Calculated properties

HSE06 run on orthorhombic Al2CuAgTi2 in Amm2, neutral silver-on-titanium antisite (next to 3 Ag, 5 Al, 4 Cu and 4 Ti), 36-site supercell finished: average DOS within approximately ±0.4 eV of the Fermi level = 0.378 states/eV per atom, near-EF spin polarization = 3.58 %, net magnetic moment of the simulation cell (spin only) = 15.52 μ_B, highest spin magnetic moment among all atomic sites = 1.309 μ_B
PBEsol run on (10-10)-oriented hexagonal Cu2Ti surface in P6/mmm, 3.6 Å slab finished: average DOS within approximately ±0.2 eV of the Fermi level = 1.344 states/eV per atom
HSEsol run on (101)-oriented tetragonal Ir4Sc5Mg surface in P4/mmm, 12.3 Å slab finished: vacuum work function = 3.62 eV
r2SCAN+SOC run on tetragonal AlPt3 in P4/mbm, hafnium replacing aluminum, substitution level 1/8 finished: average DOS within approximately ±0.4 eV of the Fermi level = 0.535 states/eV per atom
r2SCAN run on (100)-oriented monoclinic Al3Nb2 surface in C2/m, 3.5 Å slab finished: surface formation energy = 2.00 J m-2
HSEsol+SOC run on orthorhombic Zn5Ni in Amm2 finished: calculated bandgap = 0.00 eV
PBEsol run on WAlO4 in C2/m finished: unit cell dimension a = 9.120 Å, unit-cell parameter b = 5.719 Å, c-axis lattice parameter = 4.563 Å, interaxial angle β in the conventional cell = 92.25 °; vs expt.: a = 9.069, b = 5.705, c = 4.541 Å (X-ray diffraction, on the paper's own axes)
PBEsol run on NbWCo10Pt2Al2 in Imm2 finished: net magnetization = 0.47 μ_B/atom
SCAN+rVV10 run on orthorhombic AlAuMoTi in Pmmm finished: average DOS within approximately ±0.4 eV of the Fermi level = 0.620 states/eV per atom
r2SCAN run on orthorhombic antimony oxysulfide (Sb2OS2) in Cmc21 finished: atomic volume = 22.0 A^3/atom; vs expt.: Sb2OS2 (P-1): volume 22.01 Å³/atom (diffraction)
r2SCAN run on rhombohedral Ni3Pt2Co2 in R-3m finished: formation energy = 0.02 eV/atom
r2SCAN run on rhombohedral YCaSeS in R3m, neutral selenium vacancy, 28 atoms per supercell, pure elements as reference finished: E_form = 4.75 eV
r2SCAN run on tetragonal Zn2AgPt2 in P4/mbm finished: formation energy = -0.42 eV/atom
r2SCAN run on IrPt3Sb8 in R-3, (0001) surface, 7.5 Å film finished: mean nearest-neighbour (NN) spacing = 2.659 Å, geometric slab thickness excluding atomic radii = 6.035 Å, closest atom–atom distance = 2.647 Å
LDA run on monoclinic RhNb2S6 in C2/m, 2D sheet, thickness 1 layer finished: average DOS within approximately ±0.2 eV of the Fermi level = 0.329 states/eV per atom
r2SCAN+SOC run on ZrS in P4/nmm, Ag substituting for Zr, 1 in 16 finished: average DOS within approximately ±0.4 eV of the Fermi level = 0.511 states/eV per atom
optB88-vdW run on RbZnInAs2 in C2/m, (100) surface, 20.2 Å film (remark: doubtful: it includes the strain energy of another functional's geometry) finished: surface formation energy = 0.48 J m-2
HSE06 run on L10 IrV in P4/mmm, arsenic replacing iridium, substitution level 1/16 finished: substitutional energy = 0.05 eV
WC run on (0001)-oriented trigonal PdRh2Mg6 surface in P-3m1, 16.9 Å slab (remark: doubtful: it includes the strain energy of another functional's geometry) finished: surface formation energy = 1.22 J m-2
PBEsol run on trigonal NbTaSrBa3O9 in P3m1 finished: directionally averaged hole effective mass (harmonic mean) = 1.819 m_e, highest zone-center phonon frequency of the computed cell = 828.1 1/cm
r2SCAN run on rhombohedral NbCu3SeTe3 in R3m, bromine replacing selenium, substitution level 1/4 finished: unit cell dimension a = 8.295 Å, c-axis lattice parameter = 10.34 Å, mean dopant–neighbour distance over the 4 closest atoms = 2.666 Å, relative change in mean atomic volume = 0.434 %
SCAN run on monoclinic Al6WTi in C2/m, hafnium replacing titanium, substitution level 1/6 finished: average DOS within approximately ±0.4 eV of the Fermi level = 0.270 states/eV per atom
TASK run on (101)-oriented tetragonal Ir2FeTi3 surface in P4/mmm, 11.2 Å slab finished: average DOS within approximately ±0.2 eV of the Fermi level = 0.523 states/eV per atom
r2SCAN+D3(BJ) run on monoclinic gold(I) iodide (AuI) in C2/m, 2D sheet, thickness 1 layer finished: CBM depth below vacuum = 2.95 eV
PBEsol+DMFT run on BaMn2PAs in I4mm, (100) surface, 3.8 Å film finished: largest local d moment surviving at long times in the paramagnet = 3.459 μ_B, largest unscreened (instantaneous) d-shell local moment = 3.623 μ_B
PBEsol run on (10-10)-oriented trigonal InAg2ScO4 surface in P-3m1, 8.4 Å slab finished: surface formation energy = 0.76 J m-2
r2SCAN run on monoclinic AlZnCa6 in C2/m, neutral calcium vacancy (13-fold site), 32 atoms per supercell, pure elements as reference finished: E_form = 1.87 eV
r2SCAN run on (11-20)-oriented rhombohedral Nb2Zr2CN3 surface in R3m, 7.9 Å slab finished: surface formation energy = 2.74 J m-2
r2SCAN run on cubic IrGe2 in Fm-3m finished: average DOS within approximately ±0.4 eV of the Fermi level = 0.413 states/eV per atom
HSEsol run on (10-10)-oriented trigonal Al4YMg surface in P-3m1, 4.8 Å slab (remark: doubtful: it includes the strain energy of another functional's geometry) finished: surface formation energy = 1.12 J m-2
HSE06 run on Sc6O5 in C2/m, (010) surface, 4.7 Å film finished: average DOS within approximately ±0.2 eV of the Fermi level = 0.420 states/eV per atom
PBEsol run on monoclinic MoCaSiO5 in C2/c, neutral oxygen vacancy (site 3 of 3), 32-site supercell (remark: doubtful: the moment doesn't fit the electron count, so bands are partly filled on this k-mesh) finished: calculated largest gap near EF = 0.655 eV, calculated E_LUMO − E_HOMO = 0.000 eV